Computed values

lithium azide (space group I4/mcm) by r2SCAN => V/N 10.5 Å^3/atom
WMoN (space group P4/nmm) by PBEsol => V/N 11.8 Å^3/atom
Au2SiS3 (space group Cc) by PBEsol => V/N 20.8 Å^3/atom
CNH6F (space group R3m), (0001) plane strained biaxially by +1% by rVV10 => V/N 8.4 Å^3/atom
Ta2VCo2Mo (space group C2/m) by r2SCAN+rVV10 => V/N 14.0 Å^3/atom
scandium oxyorthosilicate (space group I41/amd) by r2SCAN => V/N 12.4 Å^3/atom
Cd6SSeTe4 (space group P3m1) by r2SCAN => V/N 32.4 Å^3/atom
RaAlInTe4 (space group I222), under uniaxial strain of +2.4% in the [100] direction by PET-MAD-S 1.6 (machine-learned potential) => V/N 39.7 Å^3/atom
Cd2Cu2SiGe (space group P-6m2) by mBEEF => V/N 17.4 Å^3/atom
NiNbAl2 (space group P4/mmm) by LDA => V/N 13.9 Å^3/atom
NbTaSi2C4 (space group P3m1) by BEEF-vdW => V/N 12.4 Å^3/atom
IrPdZnGa (space group F-43m) by mBEEF => V/N 13.6 Å^3/atom
Gd3GaO (space group Pm-3m), under uniaxial strain of -1.2% in the [001] direction by r2SCAN (remark: not the ground state) => V/N 21.5 Å^3/atom
ScZrO (space group P4/nmm) by r2SCAN => V/N 15.2 Å^3/atom
Al3NPAs (space group Imm2), -0.5% uniaxial strain along [010] by LAK => V/N 17.4 Å^3/atom
MnAgZnIn (space group P4mm) by HISS => V/N 18.0 Å^3/atom
ZrPt2S2Te4 (space group P3m1), (0001) plane strained biaxially by +0.75% by LDA => V/N 22.5 Å^3/atom
BaSr2ZnTe4 (space group P2/m) by PBEsol => V/N 35.0 Å^3/atom
MgBe3Te4 (space group P-43m) by r2SCAN => V/N 25.3 Å^3/atom
Zr4Si4SeS3 (space group I4mm) by PBEsol => V/N 17.0 Å^3/atom
Ta2WRh (space group Fm-3m) by rMS-RPBEl => V/N 16.2 Å^3/atom
cesium pentafluoroaluminate (space group P4/mmm) by sX-LDA => V/N 19.0 Å^3/atom [experiment: Cs2AlF5 (Pmn21): volume 19.29 Å³/atom (295 K, diffraction)]
AlAu2Cu9 (space group P-3m1) by PBEsol => V/N 12.6 Å^3/atom
Cu3Ir (space group I4/mmm) by HSE06 => V/N 12.5 Å^3/atom
Cd2As3P (space group C2) by PET-MAD-S 1.6 (machine-learned potential) => V/N 24.8 Å^3/atom
SbGa3N3As (space group P3m1) by SCAN+rVV10 => V/N 15.7 Å^3/atom
cubic perovskite lithium tantalate by optPBE-vdW => V/N 12.5 Å^3/atom [experiment: LiTaO3 (R3c): volume 10.57 Å³/atom (293 K, diffraction)]
La2IrGaSb (space group P4/mmm) by r2SCAN => V/N 29.3 Å^3/atom
rock-salt GaN (space group Fm-3m), +1% uniaxial strain along [001] by r2SCAN => V/N 9.5 Å^3/atom [experiment: unstrained GaN (P63mc): volume 11.52 Å³/atom (diffraction)]
ZrWIr6 (space group P4/mmm) by r2SCAN => V/N 15.0 Å^3/atom
Ta3NbNi2 (space group Amm2) by HSE06 => V/N 15.3 Å^3/atom
CaIrRuSi2 (space group I-4m2) by HSE06 => V/N 16.7 Å^3/atom